Calculated properties

When B2 YCu is calculated with PET-OMat (a learned potential that was trained on PBE), at its own relaxed structure and not DFT's, the heat of formation is -0.25 eV atom⁻¹. When it is measured, the formation enthalpy is -0.2 eV/atom.
We ran an optimally tuned hybrid with spin-orbit coupling on KI [Fm-3m] (on the r2SCAN+rVV10 structure) and found that its theoretical Eg is 6.68 eV. As measured, it has a band gap of 6.3 eV (rocksalt, 80 K, direct, Γ15(3/2)-Γ1 interband threshold, optical absorption).
We ran PBE0 on ilmenite ferrous titanate [R-3, #148] and found that its theoretical smallest valence-to-conduction band separation at the same k-point is 3.21 eV.
We ran HSE06, corrected for spin-orbit coupling on russellite BWO and found that its heat of formation is -1.53 eV atom⁻¹. In the lab, it shows a formation enthalpy of -1441 kJ/mol (oxide-melt solution calorimetry).
When strontium nitrate [Pa-3, #205] is calculated with SCAN, the bulk elastic modulus is 40 GPa. Experiment gives it a bulk modulus of 33.66 GPa (293 K, from ultrasonic elastic constants).
We ran HSE06 with spin-orbit coupling on CsCl-type cesium bromide [Pm-3m, #221] (on the r2SCAN+rVV10 structure) and found that its theoretical smallest valence-to-conduction band separation at the same k-point is 5.58 eV. In experiments on CsBr (Pm-3m), the band gap is 7.3 eV.
We ran r²SCAN0 on β-gallium(II) sulfide and found that its bulk elastic modulus is 26 GPa. In experiments on GaS (P63/mmc), the bulk modulus is 37 GPa.
When Zr3Al [Pm-3m, #221] is calculated with SCAN, the cell length a is 4.376 Å. In experiments on Zr3Al (Pm-3m), a = 4.37 Å (L1_2).